Task: estimate the r2SCAN meta-GGA result for Ba<sub>3</sub>FeO<sub>7</sub>Ru [I4mm, #107].
Answer: calculated bandgap 0.0 eV

Q: What does r²SCAN+rVV10 give for plumboselite (O<sub>5</sub>Pb<sub>3</sub>Se) [Cmc2<sub>1</sub>, #36]?
A: The calculated bandgap is 3.0 eV.

Q: What does HSE06 hybrid DFT give for NaYSi2O4(OH)4 [P1]?
A: The calculated bandgap is 7.1 eV.

Task: estimate the HSE06+D3 result for SrMg2Br6 [C2/m].
Answer: calculated bandgap 5.4 eV

Q: What does r2SCAN meta-GGA give for nickel metaborate [C2/c, #15]?
A: The calculated bandgap is 2.9 eV.

Q: What does r²SCANh give for Be<sub>2</sub>Li<sub>2</sub>Se<sub>4</sub>Zn [P-4m2, #115]?
A: The calculated bandgap is 3.4 eV.

Q: What does HSE06 hybrid DFT give for cubic potassium hexachlorotellurate [Fm-3m, #225]?
A: The calculated bandgap is 3.2 eV.

Task: estimate the an optimally tuned hybrid with spin-orbit coupling result for perovskite cesium calcium fluoride.
Answer: calculated bandgap 12.0 eV

Q: What does r2SCAN meta-GGA give for ZrReOs [Cmcm]?
A: The calculated bandgap is 0.0 eV.

Q: What does HSE06 hybrid DFT give for Tl3VO4 [I-42m]?
A: The calculated bandgap is 1.8 eV.

Q: What does r2SCAN meta-GGA give for K2CoH7 [Pmmn] (no spin)?
A: The calculated bandgap is 3.1 eV.

Q: What does r²SCAN+U give for HgFeOF2 [I4122]?
A: The calculated bandgap is 2.7 eV.

Q: What does DFT (PBE) give for Co<sub>3</sub>Ta [R-3m, #166]?
A: The calculated bandgap is 0.0 eV.

Q: What does r2SCAN meta-GGA give for BaY(BO3)(CO3) [P21/m]?
A: The calculated bandgap is 5.2 eV.

Task: estimate the HSE06 hybrid DFT result for AlOPSr [P6<sub>3</sub>mc, #186].
Answer: calculated bandgap 3.1 eV

Task: estimate the r2SCAN meta-GGA result for Ba2WO5 [P4mm].
Answer: calculated bandgap 3.5 eV
In experiments on Ba2WO5 (Pnma), the band gap is 3.9 eV (powder, UV-vis diffuse reflectance).

Task: estimate the r2SCAN meta-GGA result for KLaO<sub>4</sub> [I-42d, #122].
Answer: calculated bandgap 4.0 eV

Task: estimate the r²SCAN+U result for ScHf2V2F15 [R3c].
Answer: calculated bandgap 2.2 eV

Q: What does r²SCAN+rVV10 give for Al<sub>2</sub>CaCl<sub>8</sub> [C2/c, #15]?
A: The calculated bandgap is 5.9 eV.

Task: estimate the r²SCAN+rVV10 result for half-Heusler TaCoSn [F-43m].
Answer: calculated bandgap 1.2 eV

Task: estimate the r²SCAN+rVV10 result for PbSnTe<sub>2</sub> [Pmc2<sub>1</sub>, #26].
Answer: calculated bandgap 0.5 eV

Task: estimate the HSE06 hybrid DFT result for RhTe<sub>4</sub>Y<sub>3</sub> [Cc, #9].
Answer: calculated bandgap 1.1 eV

Q: What does DFT (PBE) give for Nb<sub>3</sub>Ti<sub>2</sub> [C2/m, #12]?
A: The calculated bandgap is 0.0 eV.

Task: estimate the HSE06 hybrid DFT result for BiLiO<sub>2</sub> [Cc, #9].
Answer: calculated bandgap 1.6 eV

Task: estimate the HSE06 hybrid DFT result for F<sub>6</sub>LiTl<sub>3</sub> [Fm-3m, #225].
Answer: calculated bandgap 4.5 eV

Q: What does an optimally tuned hybrid with spin-orbit coupling give for AsBaNa [P-62m, #189]?
A: The calculated bandgap is 1.6 eV.

Q: What does r²SCAN+rVV10 give for O<sub>3</sub>ScV [Pnma, #62]?
A: The calculated bandgap is 0.1 eV.

Q: What does DD-r²SCANH with spin-orbit coupling give for thorium pyrophosphate [P2<sub>1</sub>/m, #11]?
A: The calculated bandgap is 9.6 eV.

Task: estimate the HSE06 with spin-orbit coupling result for hexagonal GST-225.
Answer: calculated bandgap 0.3 eV
Measurements on it find an optical gap of 0.5 eV (hexagonal).

Q: What does DD-r²SCANH with spin-orbit coupling give for zircon-type tantalum borate?
A: The calculated bandgap is 6.0 eV.

Q: What does r²SCANh give for Al<sub>2</sub>Li<sub>2</sub>S<sub>5</sub>Zn [P2<sub>1</sub>, #4]?
A: The calculated bandgap is 4.8 eV.

Q: What does HSE06 hybrid DFT give for BaMg<sub>2</sub>P<sub>2</sub> [I4/mmm, #139]?
A: The calculated bandgap is 1.3 eV.